| formula | symmetry | system | method | remark | maximum zone-center phonon frequency (no LO-TO splitting) [1/cm] | experimental value |
|---|---|---|---|---|---|---|
| FeAgNi | No. 107 | - | GGA-PBEsol | without LO-TO splitting | 257 | - |
| K2HgSiSe4 | No. 121 | -2.4% uniaxial deformation along [001] | r²SCAN | without LO-TO splitting | 398 | - |
| NaMgLa2 | No. 25 | - | HSE | without LO-TO splitting | 163 | - |
| AgZn2InSe4 | No. 121 | under biaxial strain of -4.5% in the (001) plane, other dimensions fixed | GGA-PBEsol | without LO-TO splitting | 251 | - |
| In8SnPb | No. 12 | -1.6% (010) biaxial strain | GGA-PBEsol | without LO-TO splitting | 117 | - |
| CuAuAgIn | No. 119 | at the lattice parameters of PdAuAgIn | HSE | without LO-TO splitting | 147 | - |
| YTiAl4 | F-43m | - | MACE-MPA-0 (machine-learned potential) | without LO-TO splitting | 419 | - |
| W2CoCu | No. 25 | - | PET-OMat-S (machine-learned potential) | without LO-TO splitting | 241 | - |
| cesium sodium iron chloride double perovskite | No. 225 | under +2.25% shear between [001] and [110] | MACE-MPA-0 (machine-learned potential) | without LO-TO splitting | 254 | unstrained Cs2NaFeCl6 (Fm-3m): highest zone-centre phonon = 299.7 cm⁻¹ (single crystal, 110 K, polarised Raman scattering) |
| ZrSi4C5 | P3m1 | on the lattice of TiSi4C5 | GGA-PBEsol | without LO-TO splitting | 944 | - |
| Mo2STe3 | P-3m1 | - | r2SCAN+rVV10 | without LO-TO splitting | 397 | - |
| SrYInSnO6 | No. 146 | - | MACE-MPA-0 (machine-learned potential) | without LO-TO splitting | 587 | - |
| MgZn4SSe4 | No. 160 | under 1.5 GPa pressure | GGA-PBEsol | without LO-TO splitting | 345 | - |
| Mn2CoSn | No. 216 | under biaxial strain of +2% in the (111) plane, other dimensions fixed | GGA-PBEsol | doubtful; without LO-TO splitting | 236 | - |
| A15 V3Au | No. 223 | -0.8% (110) biaxial strain | GGA-PBEsol | without LO-TO splitting | 247 | - |
| MoGe2C3 | P3m1 | on the lattice of MoSi2C3 | HSE | without LO-TO splitting | 847 | - |
| WCu4Al3 | No. 139 | - | HSE | without LO-TO splitting | 360 | - |
| Nb7Pt | No. 123 | - | rev-vdW-DF2 | without LO-TO splitting | 244 | - |
| MgZn3S2Se2 | R3m | -1% uniaxial strain along [0001] | GGA-PBEsol | without LO-TO splitting | 380 | - |
| WPtAgAl | No. 216 | - | GGA-PBEsol | without LO-TO splitting | 261 | - |
| Sn2Sc2S5 | No. 164 | - | rVV10 | without LO-TO splitting | 315 | - |
| BaAs2B2O7 | No. 155 | - | GGA-PBEsol | without LO-TO splitting | 1180 | - |
| In4Se3S | No. 160 | +2% (0001) biaxial strain | r2SCAN+D3(BJ) | without LO-TO splitting | 253 | - |
| SnGe3C2 | No. 8 | under 4 GPa pressure | r²SCAN | without LO-TO splitting | 995 | - |